Calculated properties

- (11-20) NiCoLa$_2$O$_6$ surface (R-3), t$_{film}$ = 10.9 Å: DFT-HSE06 net magnetization 0.30 μ_B/atom
- NbO$_2$ (Pnma): DFT-r2SCAN volume 12.6 Å^3/atom [experimental value: NbO2 (I41/a): volume 11.68 Å³/atom (diffraction)]